Calculated properties

## ZrTiGe₂Se₂ in P4mm, on the lattice of ZrTiSi2Se2
PET-MAD-S 1.6 (machine-learned potential) results
arithmetic mean of the Voigt and Reuss shear moduli: 62.11 GPa
Young's modulus (Voigt–Reuss–Hill average): 152.5 GPa
C11: 229.8 GPa
C12: 98.36 GPa
C13: 74.08 GPa
C33: 72.62 GPa

## epsilon1-copper germanide, +2.4% uniaxial strain along [010], other dimensions held
PBEsol results
density of states within about 0.2 eV of the Fermi energy: 0.276 states/eV per atom
energy relative to the unstrained structure: 3.500 meV atom⁻¹
uniaxial stress (tension positive): 4.233 GPa

## Mn6Pd5Ni in Immm
PET-OMat-S (machine-learned potential) results
remark: not the ground state
bulk modulus B: 117 GPa

## HfCuGa in P-62m
PBEsol results
C33: 210.2 GPa
C44: 105.0 GPa
polycrystalline Poisson's ratio ν (Hill average): 0.263
speed of sound (longitudinal, polycrystalline): 4.794 km/s
shear sound speed (polycrystalline): 2.718 km/s
ΘD (elastic): 360.6 K

## tetragonal molybdenum digermanide, +1.6% uniaxial strain along [110]
r²SCAN results
average strain perpendicular to the loading direction: -0.212 %

## DyIrInGa₄ in P4/mmm
r²SCAN results
calculated bandgap energy: 0.00 eV

## Y₂Ni₂Ga₃ in C2/m, +4.5% shear strain between [010] and [001]
vdW-DF-C09 results
density of states within about 0.2 eV of the Fermi energy: 0.703 states/eV per atom

## Ag3HfBr7 in Cm
r²SCAN results
remark: doubtful
conduction-band effective mass: 1.43 m0

## NaBa3Ta2O9 in P-3m1
BEEF-vdW results
density of states within about 0.4 eV of the Fermi energy: 0.668 states/eV per atom

## SeO3 in P-421c, at 2 GPa
r2SCAN+D3(BJ) results
lattice constant a: 9.407 Å
unit-cell edge length c: 4.848 Å
D_calc: 3.932 g cm⁻³
mean nearest-neighbour distance: 1.639 Å
experimental value: SeO3 (P-421c) at ambient pressure: a = 9.636, c = 5.28 Å (diffraction); SeO3 (tetragonal, P-421c) at ambient pressure: density = 3.44 g/cm³ (298 K)

## C15 TiCr₂, -2.4% uniaxial strain along [111]
MGGAC results
remark: doubtful: the k-mesh, or the interpolation on it, may be too coarse
density of states within about 0.2 eV of the Fermi energy: 0.475 states/eV per atom

## ZnGa₂GeO₆ in R3
PBEsol results
calculated lowest direct band-gap energy E_dir: 2.390 eV